First-principles data

With BEEF-vdW, we obtain for MnP-type platinum monogermanide in Pnma a lattice constant a of 5.885 Å, a lattice constant b of 3.758 Å and a lattice constant c of 6.226 Å. In experiments on PtGe (Pnma), a = 5.719, b = 3.697, c = 6.084 Å (diffraction, on the paper's own axes).
With vdW-DF-cx, we obtain for monoclinic SnCs2P2Se6 in P21/c a calculated band gap of 1.6 eV. As measured, it has a band gap of 2.06 eV (monoclinic).